DFT results

r2SCANh predicts that chalcanthite (CuSO4·5H2O) has a spin moment per Cu atom of 0.80 μB.

LAK predicts that rocksalt CsF (Fm-3m) has a C33 of 61.3 GPa, a C44 of 6.9 GPa and a C66 of 6.9 GPa. In experiments on it, the C44 is 7.03 GPa (NaCl structure).

r2SCAN+U, Reuss's bound at 300 K predicts that ilmenite FeTiO3 has a bulk modulus B of 174 GPa. As measured, it has a bulk modulus of 177 GPa (high-pressure X-ray diffraction).

PET-OMAD, harmonic, on a structure that the potential relaxed and DFT didn't gives CsCl-type CsI (Pm-3m) a zone-center TO phonon frequency of 53.8 cm⁻¹. As measured, it has a zone-centre TO phonon of 63.7 cm⁻¹ (CsCl structure, 298 K, inelastic neutron scattering).

revPBE predicts that hcp Hf (P63/mmc) has a longitudinal sound velocity of 3.71 km/s, a shear sound velocity of 2.08 km/s and a ΘD of 242 K. In the lab, it shows a longitudinal speed of sound of 3.86 km/s (ultrasonic), a transverse speed of sound of 2000 m/s (hcp) and a Debye temperature of 252 K (compiled low-temperature limit).

HSEsol predicts that C15 NdPt2 has an atomic volume of 18.8 Å3/atom. Experiment gives it a volume of 18.98 Å³/atom (diffraction).

rVV10 predicts that A15 V3Sn has an atomic volume of 15.4 Å3/atom. As measured, it has a volume of 15.39 Å³/atom (diffraction).

PET-OMat, harmonic, on a structure that the potential relaxed and DFT didn't gives ε-FeSi (P213) (remark: without LO-TO splitting) a maximum zone-center phonon frequency (no LO-TO splitting) of 467 cm⁻¹. Experiment gives it a highest zone-centre phonon of 436 cm⁻¹ (cubic B20, Raman scattering).